DFT results

We ran r²SCAN+D4 on HfTi4Se10 (P-3m1) and found that its average volume per atom is 23 Å^3/atom.
We ran DFT (r2SCAN) on tetragonal CuZn2AlSe4 (I-42m) and found that its average volume per atom is 22 Å^3/atom.
We ran DFT (r2SCAN) on tetragonal NaMgAl3 (I-4m2) and found that its average volume per atom is 22 Å^3/atom.
We ran r²SCAN+rVV10 on cubic ordered In0.75Al0.25As (P-43m) and found that its average volume per atom is 27 Å^3/atom.
When orthorhombic ScPt2Si (Cmcm) is calculated with optB86b-vdW, the average volume per atom is 16 Å^3/atom.
We ran r²SCAN+rVV10 on monoclinic BiRuTe (P21/c) and found that its average volume per atom is 23 Å^3/atom.
When orthorhombic Tm3B5O12 (Pmna) is calculated with DFT (PBEsol), the average volume per atom is 9 Å^3/atom.
When trigonal SrHfTeO6 (P312) is calculated with DFT (r2SCAN), the average volume per atom is 15 Å^3/atom.
When monoclinic AgCdInS3 (Cm) is calculated with hybrid DFT (HSE06), the average volume per atom is 25 Å^3/atom.
When Ag2Al2SeS3 (C2) is calculated with DFT (r2SCAN), the average volume per atom is 22 Å^3/atom.
We ran DFT (r2SCAN) on cubic Ag3HfTe4 (P-43m) and found that its average volume per atom is 33 Å^3/atom.
We ran DFT (r2SCAN) on tetragonal CaTa2Ru3 (P4/mmm) and found that its average volume per atom is 17 Å^3/atom.
When tetragonal scheelite BiVO4 (I41/a) is calculated with r²SCANh, the average volume per atom is 13 Å^3/atom. Experiment gives BiVO4 (Pbcn) a volume of 13.44 Å³/atom (diffraction).
We ran DFT (r2SCAN) on orthorhombic Cs2Pt3Se4 (Fmmm) and found that its average volume per atom is 30 Å^3/atom.
When LaAg2Sb2 (Cmcm) is calculated with r²SCAN+rVV10, the average volume per atom is 25 Å^3/atom.
When 2H-CuAlO2 (P63/mmc) is calculated with r²SCAN+U, the average volume per atom is 10 Å^3/atom. Experimentally, it has a volume of 9.99 Å³/atom (diffraction).